LiAuI₄ in P2₁/c, No. 14, isolated sheet, 1 layer; HSE06@PBE; ionization energy 6.7 eV
AlSb, thin film exposing the (110) face, about 9 Å thick, with As for the outermost Sb; PBEsol+D3; ionization energy 5.1 eV
Tl2SnCl6 in Fm-3m, (111) surface, 17.8 Å film; DFT (LDA); ionization energy 7.4 eV
SnGeSi4 in Imm2, (010) surface, 8.0 Å film, hydrogen-capped; HSE06@PBE; ionization energy 4.8 eV
MgSn3O4 in Pmm2, sheet, 2 layers; HSE06@PBE (remark: doubtful); ionization energy 5.2 eV
Al₅GaN₆, thin film exposing the (101̄0) face, about 9 Å thick ({11-20} on the underlying hexagonal axes), with B for the outermost Al; DFT-PBEsol; ionization energy 6.3 eV
GaTe, isolated sheet; HSE06@PBE; ionization energy 5.4 eV
GaS in P6₃mc, No. 186, isolated sheet, 1 layer; PBE0@PBE; ionization energy 7.2 eV; vs experiment: GaS (P63/mmc): ionisation energy 6.5 eV
InGa2AlP4 in Cm, (010) surface, 5.9 Å film; HSE06@PBE; ionization energy 6.1 eV
Ca₂PbF₆ in P3̄m1, No. 164, (101̄0) surface, 7.0 Å film; RPBE; ionization energy 6.6 eV
MoSTe in Cm, No. 8, isolated sheet, 2 layers; HSE06@PBE (remark: doubtful); ionization energy 5.5 eV
thortveitite-type In₂Ge₂O₇, (110) surface, 5.3 Å film; DFT-PBE; ionization energy 7.4 eV
Bi₂O₂Se in I4/mmm, No. 139, (100) surface, 7.7 Å film; PBE+D3(BJ); ionization energy 4.8 eV; vs experiment: Bi2O2Se (I4/mmm): ionisation energy 5.1 eV (n-type, valence band level)
InGaNSb in P3m1, (11-20) surface, 3.9 Å film; DFT-PBEsol; ionization energy 5.0 eV
CuSiO3 in Pmma, sheet, 2 layers; PBE+D3(BJ) (remark: not the ground state); ionization energy 6.0 eV
diamond cubic Si in Fd-3m, (001) surface, 21.8 Å film, hydrogen-capped; HSE06@PBE; ionization energy 5.1 eV
ordered Si₀.₅Ge₀.₅ in Amm2, No. 38, (010) surface, 5.9 Å film, hydrogen-capped; DFT (r2SCAN); ionization energy 4.8 eV
2H β-GaSe, isolated sheet, 2 layers; PBE+D3; ionization energy 5.5 eV; vs experiment: GaSe (P-6m2): ionisation energy 5.4 eV (ultraviolet photoemission in ultrahigh vacuum)
ordered Ge₀.₅Si₀.₅O₂ in P2₁/c, No. 14, (001) surface, 7.1 Å film; DFT-PBE; ionization energy 7.2 eV
hexagonal ZnS, (101̄0) surface, 10.0 Å film; DFT-PBEsol; ionization energy 6.0 eV; vs experiment: ZnS (phase not stated): ionisation energy 7.5 eV (photothreshold)
In₂Sb₂Se₃Te₃ in Cm, No. 8, isolated sheet, 1 layer; PBE+D3(BJ); ionization energy 5.4 eV
B₂AlN₃ in I4̄m2, No. 119, (100) surface, 4.1 Å film; PBE0@PBE; ionization energy 6.6 eV
ZrO₂ in Pca2₁, No. 29, (100) surface, 10.6 Å film; DFT-PBEsol; ionization energy 7.1 eV
InBr in Cmcm, No. 63, isolated sheet, 1 layer; vdW-DF2; ionization energy 5.4 eV
CrSBr in Pmmn, sheet, 1 layer; rev-vdW-DF2; ionization energy 6.0 eV
MgCdSe2 in Pmn21, (100) surface, 8.5 Å film; DFT-PBE; ionization energy 6.0 eV
wurtzite InN in P63mc, (11-20) surface, 9.0 Å film; DFT-PBE; ionization energy 5.3 eV
ordered Sc₀.₅In₀.₅N, thin film exposing the (010) face, about 8 Å thick ({110} on the underlying cubic axes); DFT (r2SCAN); ionization energy 4.3 eV
Sc₃InAlN₅ in I4mm, No. 107, (110) surface, 6.7 Å film; DFT-PBE; ionization energy 3.9 eV
MgCdZn₃S₅ in R3m, No. 160, (112̄0) surface, 5.8 Å film; WC; ionization energy 6.1 eV
InGaAsBi in R3m, (11-20) surface, 8.9 Å film; DFT-PBE; ionization energy 4.5 eV
beta-Ga2O3 in C2/m, (100) surface, 11.9 Å film; DFT (r2SCAN); ionization energy 7.3 eV